DFT results

Formula	Space group	System	Theory	Remark	Result	experiment
rhombohedral yttrium monoaluminate	R$\bar{3}$c	(0001) in-plane biaxial strain of +1.5%	SevenNet-0+D3(BJ) (machine-learned potential)	-	strain energy per atom 6.318 meV per atom; mean in-plane stress σ$_∥$ (positive = tensile) 6.554 GPa	-
tetragonal RuNiAl$_2$	P4/mmm	(001) in-plane biaxial strain of +2%	DFT (PBEsol)	-	lattice strain Δd/d$_0$ of the (001) planes -1.363 %	-
rhombohedral KNbO3	R3m	-	DFT (PBEsol)	-	direction-averaged optical dielectric constant 5.179; static refractive index n(0) averaged over directions 2.276; extraordinary minus ordinary refractive index -0.124	KNbO3 (Amm2): electronic permittivity 4.69, refractive index 2.33 (at 633 nm), size of the birefringence 0.1478 (single crystal)
cubic boron monophosphide	Fm$\bar{3}$m	-	DFT (PBEsol)	-	DOS within ~0.2 eV of E$_F$ 0.375 states/eV per atom; avg. Fermi velocity v$_F$ 10.99 10⁵ m/s; polycrystalline shear modulus in the Voigt-Reuss-Hill approximation 47.60 GPa; isotropic Young's modulus in the Voigt–Reuss–Hill (VRH) scheme 130.6 GPa; second-order elastic constant C$_{11}$ 218.6 GPa; second-order elastic constant C$_{12}$ 145.3 GPa	BP (F-43m): shear modulus 157 GPa (polycrystal, derived from nanoindentation modulus and X-ray bulk modulus), Young's modulus 324 GPa
CoGe	Pm-3m	on the lattice of RuGe	DFT (PBE)	-	avg. Fermi velocity v$_F$ 5.213 10⁵ m/s; maximum local spin moment 0.933 μ_B	-
NaCl-type potassium hydride	-	-	PET-OMAD-S (machine-learned potential)	-	atomic volume 22.0 A^3/atom	volume 23.15 Å³/atom (diffraction)
cubic zinc(II) sulfide	-	uniaxial strain ∥ [001]: -1.6%	GW (G0W0 from PBE)	-	theoretical band gap 3.10 eV	unstrained ZnS (zincblende, F-43m): band gap 3.85 eV (19 K, measured value quoted from literature)
hexagonal Fe$_7$Ge$_4$	P$\bar{6}$m2	(11$\bar{2}$0) in-plane biaxial strain of -1%	CHGNet 0.3.0 (machine-learned potential)	-	atomic volume 12.9 A^3/atom	-
Fe2Au3Ni3	P-4m2	-	MACE-MPA-0 (machine-learned potential)	without LO-TO splitting	highest-frequency Γ mode without LO–TO splitting 214 cm^-1	-
hcp Al	P63/mmc	-	SevenNet-0 (machine-learned potential)	-	polycrystalline shear modulus in the Voigt-Reuss-Hill approximation 22.09 GPa; isotropic Young's modulus in the Voigt–Reuss–Hill (VRH) scheme 60.48 GPa; second-order elastic constant C$_{11}$ 113.1 GPa; second-order elastic constant C$_{12}$ 64.94 GPa; second-order elastic constant C$_{13}$ 62.04 GPa; second-order elastic constant C$_{33}$ 94.03 GPa	Al (Fm-3m): shear modulus 25 GPa, Young's modulus 70 GPa (thin rod)
Sc2TaBiN4	P-6m2	-	MS2	doubtful: it includes the strain energy of another functional's geometry	formation energy per atom -1.07 eV atom⁻¹	-
orthorhombic ordered AlP$_{0.25}$As$_{0.75}$	Amm2	+2.25% biaxial strain in (001), no Poisson relaxation	PET-OMat-S+D3(BJ) (machine-learned potential)	-	strain energy per atom 11.39 meV per atom; mean in-plane stress σ$_∥$ (positive = tensile) 3.515 GPa	-